Simulation summary

crystal	space group	system	observed	functional	remark	result
CoNi11O16	P-4m2	-	-	DFT (r2SCAN)	-	magnetic moment per atom 0.0 μB per atom
WMoSi4	P2	+1.6% biaxial strain in the (010) plane	-	HSE03	-	theoretical band gap Eg 0.3 eV
α-trisilicon tetranitride	-	+1% biaxial strain in the (11-20) plane	unstrained Si3N4 (P31c): optical gap 5.6 eV (powder, diffuse reflectance edge)	HSE06+D4	-	theoretical lowest direct bandgap 6.197 eV
Sb2Te3	R-3m	-1% biaxial strain in the (0001) plane	-	PET-MAD-S 1.6+D3(BJ) (machine-learned potential)	-	frequency of the lowest Γ-point optical mode (negative values denote imaginary frequencies) 54.42 cm⁻¹
hafnium orthosilicate (HfSiO4)	#115	-	HfSiO4 (I41/amd): highest zone-centre phonon 1022 cm⁻¹ (powder, Raman spectroscopy)	MACE-MPA-0 (machine-learned potential)	without LO-TO splitting	ω_max(Γ) 756 cm⁻¹
ordered Mg0.8Cd0.2S	#160	-	-	PBE+D3(BJ)	-	cell volume per atom 23 Å3/atom
HfNbGe2O8	I-4m2	-	-	DFT-LDA	doubtful: it includes the strain energy of another functional's geometry	ΔHf -2.6 eV per atom
CuAlCr4S8	#216	at 12 GPa	-	hybrid DFT (HSE06)	-	theoretical band gap Eg 1.2 eV
WSeO6	#123	-	-	DFT (PBE)	-	D(E) averaged from about 0.2 eV below to about 0.2 eV above EF 0.490 states/eV per atom
NiFe	#12	-	-	DFT (r2SCAN)	doubtful: it includes the strain energy of another functional's geometry	ΔHf 0.0 eV per atom
BeCd2HgTe4	#6	+0.75% biaxial strain in the (010) plane	-	AM05	-	average electron effective mass 0.07 m_0
ordered Ge0.25Si0.75	#160	-	-	DFT (PBEsol)	-	cell volume per atom 21 Å3/atom